DFT results

## ZnSc2GeN4 (I-42m)
B1WC results
volume: 13 Å³ per atom

## PbHg4S3Se2 (No. 44)
HSE results
computed band gap: 0.7 eV

## BaYCu2Ge2 (No. 164)
GGA-PBEsol results
energy of formation: -0.6 eV per atom

## graphite (C) (No. 194), +0.75% uniaxial strain parallel to [1-100]
rVV10 results
volume: 9 Å³ per atom
expt.: unstrained C (P63/mmc): volume = 8.82 Å³/atom (diffraction)

## Pt5Ga3 (No. 55)
PET-OMAD-S (machine-learned potential) results
shear modulus (Hill average): 49.54 GPa
Young's modulus (Hill average): 136.8 GPa
Poisson's ratio (Hill average): 0.381
longitudinal speed of sound in a polycrystal: 3.923 km/s
transverse speed of sound in a polycrystal: 1.718 km/s
elastic Debye temperature: 236.0 K

## K2ScInO4 (No. 187), -1% equibiaxial strain in (0001)
GGA-PBEsol results
hole mass (harmonic mean over directions): 1.224 m_e
energy relative to the unstrained cell: 2.510 meV/atom
mean in-plane stress, positive in tension: -2.648 GPa

## Pd7PbSb2 (No. 69), at the lattice parameters of Pd7PbAs2
r²SCAN+SOC results
remark: doubtful
density of states within about 0.2 eV of the Fermi level: 0.394 states/eV per atom

## MnNi5Fe2 (I4/mmm), -3% biaxial strain in the (001) plane
rev-vdW-DF2+SOC results
net moment: 1.3 μB per atom

## CdPd5Zn2 (No. 123)
MACE-MPA-0 (machine-learned potential) results
bulk modulus: 129 GPa

## InAl3BP5 (No. 160)
B3LYP results
onset of strong absorption (10 per μm): 3.785 eV
reflectance at 589 nm: 23.84 %
refractive index at 589 nm: 2.908
extinction coefficient at 589 nm: 0.015
refractive index at 193 nm: 2.819
extinction coefficient at 193 nm: 3.244

## NaGaCl3Br (No. 8)
GW (G0W0 from HSE06) results
computed smallest direct gap: 7.292 eV

## BaNaSeF (No. 129)
GGA-PBEsol results
bulk modulus: 40 GPa

## La3Ga5SnO14 (No. 150), -2% equibiaxial strain in (0001)
HSE results
computed smallest direct gap: 5.367 eV
energy relative to the unstrained cell: 8.352 meV/atom
mean in-plane stress, positive in tension: -4.580 GPa
expt.: unstrained La3Ga5SnO14 (langasite family, P321): band gap = 4.6 eV

## MgGa (No. 12), -0.8% uniaxial strain parallel to [001]
r²SCAN results
density of states within about 0.2 eV of the Fermi level: 0.338 states/eV per atom
mean Fermi velocity: 11.34 10⁵ m/s
energy relative to the unstrained cell: 0.303 meV/atom
uniaxial stress, positive in tension: -0.699 GPa

## inverse perovskite Ti3InN, -1.6% uniaxial strain parallel to [001]
LDA results
energy relative to the unstrained cell: 0.461 meV/atom
uniaxial stress, positive in tension: -1.434 GPa

## BaSr3Cd4Bi4S2 (Amm2), at 3 GPa
GGA-PBEsol results
remark: doubtful
density of states within about 0.4 eV of the Fermi level: 0.310 states/eV per atom

## IrCu3 (No. 12), +1% equibiaxial strain in (001)
r²SCAN results
longest distance from Cu to its first shell of neighbours: 2.672 Å
strain normal to the (001) plane: -1.432 %

## Ir6Pt (No. 12)
MACE-MPA-0 (machine-learned potential) results
energy of formation: 0.0 eV per atom

## AgYS2O8 (C2/m), on the lattice of AgInS2O8
r²SCAN0 results
computed band gap: 6.6 eV

## TiPt3Cu2 (Cmmm)
HSE results
bulk modulus: 212 GPa

## TaRu (P4/mmm), +1.5% uniaxial strain along [001], other dimensions held
GGA-PBEsol results
reflectance at 589 nm: 54.12 %
refractive index at 589 nm: 4.384
extinction coefficient at 589 nm: 3.039
refractive index at 193 nm: 1.252
extinction coefficient at 193 nm: 3.168

## Sn4S2OSe3Te2 (No. 6), +1.6% equibiaxial strain in (001)
rev-vdW-DF2 results
density of states within about 0.4 eV of the Fermi level: 0.296 states/eV per atom
energy relative to the unstrained cell: 4.147 meV/atom
mean in-plane stress, positive in tension: 1.576 GPa

## NiGeO3 (R-3)
r²SCAN results
energy of formation: -1.6 eV per atom

## CdCr2GeO6 (No. 146)
HSE results
computed band gap: 4.0 eV

## PbBiSe2F (No. 129)
r²SCAN results
median energy of the optical transitions: 2.437 eV

## Y3PbC (No. 221), -1.6% equibiaxial strain in (110)
PET-MAD-S 1.6 (machine-learned potential) results
energy relative to the unstrained cell: 6.881 meV/atom
mean in-plane stress, positive in tension: -2.953 GPa

## RhPt8 (I4/mmm), +0.75% uniaxial strain along [001]
vdW-DF-cx results
density of states within about 0.2 eV of the Fermi level: 1.909 states/eV per atom

## Co3Ni2Cu2 (No. 160)
GGA-PBEsol results
net moment: 0.8 μB per atom

## Sc6Ru3Pd2 (No. 71)
LDA (VWN) results
density of states within about 0.4 eV of the Fermi level: 0.524 states/eV per atom

## Y2Zr2O7 (No. 12)
GGA-PBEsol results
energy of formation: -3.5 eV per atom
expt.: Y2Zr2O7 (Fm-3m): formation enthalpy = -985.18 kcal/mol, or -3.8838 eV/atom (298 K)

## Pd6Te (R-3m)
GGA-PBEsol results
volume: 15 Å³ per atom

## PuCo2 (Fd-3m)
MACE-MPA-0 (machine-learned potential) results
volume: 15 Å³ per atom
expt.: volume = 14.55 Å³/atom (diffraction)